Computed values

KZn4SbO7 in P6_3mc, no. 186 by r2SCAN meta-GGA → band gap pressure coefficient 36.7 meV/GPa, calculated band gap volume deformation potential -5.45 eV, calculated volume deformation potential of the minimum direct band gap -5.44 eV, bulk modulus 149 GPa
sillimanite (Al2SiO5) in Pnma by r2SCAN meta-GGA → band gap pressure coefficient 42.0 meV/GPa, calculated band gap volume deformation potential -7.11 eV, bulk modulus 169 GPa [experimental value: bulk modulus = 171 GPa (single crystal, single-crystal X-ray diffraction to 5.29 GPa)]
BaTiNb2O8 in C2/m by r2SCAN meta-GGA → band gap pressure coefficient 17.6 meV/GPa, calculated band gap volume deformation potential -0.59 eV, calculated volume deformation potential of the minimum direct band gap -2.48 eV, bulk modulus 33.7 GPa
MgNiPt2O6 in Cmmm, no. 65 by r²SCAN+U → band gap pressure coefficient 12.8 meV/GPa, calculated band gap volume deformation potential -2.77 eV, calculated volume deformation potential of the minimum direct band gap -3.49 eV, bulk modulus 217 GPa
HgP2 in P6_3/mmc, no. 194 by r²SCAN+rVV10 → band gap pressure coefficient 5.8 meV/GPa, calculated band gap volume deformation potential -0.16 eV, calculated volume deformation potential of the minimum direct band gap 2.16 eV, bulk modulus 27.1 GPa
La2Ta2O7F2 in C2/m, no. 12 by r2SCAN meta-GGA → band gap pressure coefficient 10.8 meV/GPa, calculated band gap volume deformation potential -1.30 eV, calculated volume deformation potential of the minimum direct band gap -1.94 eV, bulk modulus 120 GPa
Ti3O5 (trititanium pentaoxide) in Cmc2_1, no. 36 by r²SCAN+U → band gap pressure coefficient -14.9 meV/GPa, calculated band gap volume deformation potential 2.65 eV, calculated volume deformation potential of the minimum direct band gap 2.55 eV, normalized volume derivative of the magnetic moment, (V/M)(dM/dV) 0.27, bulk modulus 178 GPa
MgRu2O6 in P42/mnm by r2SCAN meta-GGA → band gap pressure coefficient -7.8 meV/GPa, calculated band gap volume deformation potential 1.56 eV, calculated volume deformation potential of the minimum direct band gap 2.00 eV, normalized volume derivative of the magnetic moment, (V/M)(dM/dV) 0.57, bulk modulus 201 GPa
Ag2MgSnTe4 in I-42m, no. 121 by r²SCAN+rVV10 → band gap pressure coefficient 37.2 meV/GPa, calculated band gap volume deformation potential -1.60 eV, calculated volume deformation potential of the minimum direct band gap -1.60 eV, bulk modulus 42.9 GPa
CaZrN2 in R-3m by r2SCAN meta-GGA → band gap pressure coefficient -8.3 meV/GPa, calculated band gap volume deformation potential 1.45 eV, calculated volume deformation potential of the minimum direct band gap 2.12 eV, bulk modulus 175 GPa
Ba2Mg12Si7 in P-6 by r2SCAN meta-GGA → band gap pressure coefficient -5.9 meV/GPa, calculated band gap volume deformation potential 0.32 eV, calculated volume deformation potential of the minimum direct band gap 0.62 eV, bulk modulus 54.2 GPa
MnSnO3 in Pnma by r²SCAN+U → band gap pressure coefficient 20.4 meV/GPa, calculated band gap volume deformation potential -3.70 eV, calculated volume deformation potential of the minimum direct band gap -4.67 eV, normalized volume derivative of the magnetic moment, (V/M)(dM/dV) 0.08, bulk modulus 181 GPa [experimental value: bulk modulus = 196 GPa (perovskite, high-pressure phase, extrapolated to zero pressure, diamond-anvil powder XRD)]
BaO2 in Cmce by r2SCAN meta-GGA → band gap pressure coefficient 23.7 meV/GPa, calculated band gap volume deformation potential -1.24 eV, calculated volume deformation potential of the minimum direct band gap -1.16 eV, bulk modulus 52.2 GPa [experimental value: BaO2 (I4/mmm): bulk modulus = 105 GPa]
BaTiO3 in P-3m1 by r2SCAN meta-GGA → band gap pressure coefficient 10.1 meV/GPa, calculated band gap volume deformation potential -1.50 eV, bulk modulus 148 GPa [experimental value: BaTiO3 (P4mm): bulk modulus = 162 GPa]
BaIr2Si9 in C2/c, no. 15 by r2SCAN meta-GGA → band gap pressure coefficient 0.3 meV/GPa, calculated band gap volume deformation potential -0.04 eV, calculated volume deformation potential of the minimum direct band gap 0.07 eV, bulk modulus 131 GPa
SrHfF6 in Cmme, no. 67 by r2SCAN meta-GGA → band gap pressure coefficient 13.1 meV/GPa, calculated band gap volume deformation potential -1.16 eV, calculated volume deformation potential of the minimum direct band gap -1.16 eV, bulk modulus 88.8 GPa
C4H3KO4 in Pbcm, no. 57 by r²SCAN+rVV10 → band gap pressure coefficient -12.8 meV/GPa, calculated band gap volume deformation potential 0.29 eV, calculated volume deformation potential of the minimum direct band gap 0.14 eV, bulk modulus 22.8 GPa
In3GaO6 in Cmc21 by r2SCAN meta-GGA → band gap pressure coefficient 24.8 meV/GPa, calculated band gap volume deformation potential -3.11 eV, calculated volume deformation potential of the minimum direct band gap -3.11 eV, bulk modulus 126 GPa
AgMg2WO6 in P2_1/c, no. 14 by r2SCAN meta-GGA → band gap pressure coefficient 4.0 meV/GPa, calculated band gap volume deformation potential -0.53 eV, calculated volume deformation potential of the minimum direct band gap -0.51 eV, normalized volume derivative of the magnetic moment, (V/M)(dM/dV) 0.45, bulk modulus 131 GPa
SnSe2 in R-3m by r²SCAN+rVV10 → band gap pressure coefficient -214 meV/GPa, calculated band gap volume deformation potential 4.93 eV, calculated volume deformation potential of the minimum direct band gap 4.56 eV, bulk modulus 23.0 GPa
BaZnO2 in P3121 by r2SCAN meta-GGA → band gap pressure coefficient 40.0 meV/GPa, calculated band gap volume deformation potential -3.72 eV, calculated volume deformation potential of the minimum direct band gap -3.69 eV, bulk modulus 93.0 GPa
Ni3Mn2Nb(PO4)6 in P1, no. 1 by r²SCAN+U → band gap pressure coefficient 12.2 meV/GPa, calculated band gap volume deformation potential -1.29 eV, calculated volume deformation potential of the minimum direct band gap -0.33 eV, normalized volume derivative of the magnetic moment, (V/M)(dM/dV) 0.91, bulk modulus 106 GPa
AgNbF6 in R-3 by r2SCAN meta-GGA → band gap pressure coefficient -90.9 meV/GPa, calculated band gap volume deformation potential 0.98 eV, calculated volume deformation potential of the minimum direct band gap 0.88 eV, bulk modulus 10.8 GPa
Mg2ScMoO6 in P1, no. 1 by r²SCAN+U → band gap pressure coefficient -4.5 meV/GPa, calculated band gap volume deformation potential 0.76 eV, calculated volume deformation potential of the minimum direct band gap 0.45 eV, normalized volume derivative of the magnetic moment, (V/M)(dM/dV) 0.26, bulk modulus 169 GPa
double perovskite Sr2HoSbO6 by r2SCAN meta-GGA (remark: 4f levels left out) → band gap pressure coefficient 68.0 meV/GPa, calculated band gap volume deformation potential -10.1 eV, calculated volume deformation potential of the minimum direct band gap -10.2 eV, bulk modulus 149 GPa
BeSe in P42/mnm by r2SCAN meta-GGA → band gap pressure coefficient -43.5 meV/GPa, calculated band gap volume deformation potential 3.16 eV, calculated volume deformation potential of the minimum direct band gap 1.99 eV, bulk modulus 72.8 GPa [experimental value: BeSe (F-43m): bulk modulus = 92.2 GPa]
NaInO2 in R-3m by r2SCAN meta-GGA → band gap pressure coefficient 43.6 meV/GPa, calculated band gap volume deformation potential -4.44 eV, calculated volume deformation potential of the minimum direct band gap -4.85 eV, bulk modulus 102 GPa
MnH2P3O10·2H2O in P2/c, no. 13 by r²SCAN+U+rVV10 → band gap pressure coefficient -40.9 meV/GPa, calculated band gap volume deformation potential 1.23 eV, normalized volume derivative of the magnetic moment, (V/M)(dM/dV) 0.03, bulk modulus 30.0 GPa
SbSe2 in C2/m, no. 12 by r²SCAN+rVV10 → band gap pressure coefficient -93.8 meV/GPa, calculated band gap volume deformation potential 2.24 eV, calculated volume deformation potential of the minimum direct band gap 2.27 eV, bulk modulus 23.9 GPa
SrNb2O6 in Pbam by r2SCAN meta-GGA → band gap pressure coefficient 12.6 meV/GPa, calculated band gap volume deformation potential -1.45 eV, calculated volume deformation potential of the minimum direct band gap 0.91 eV, bulk modulus 115 GPa
Mg2MnSc3S8 in C2/m, no. 12 by r2SCAN meta-GGA → band gap pressure coefficient -28.2 meV/GPa, calculated band gap volume deformation potential 2.08 eV, calculated volume deformation potential of the minimum direct band gap 1.91 eV, normalized volume derivative of the magnetic moment, (V/M)(dM/dV) 0.31, bulk modulus 73.7 GPa
Ba2ZnAs2 in Ibam, no. 72 by r²SCAN+rVV10 → band gap pressure coefficient -51.8 meV/GPa, calculated band gap volume deformation potential 2.24 eV, calculated volume deformation potential of the minimum direct band gap 1.91 eV, bulk modulus 43.3 GPa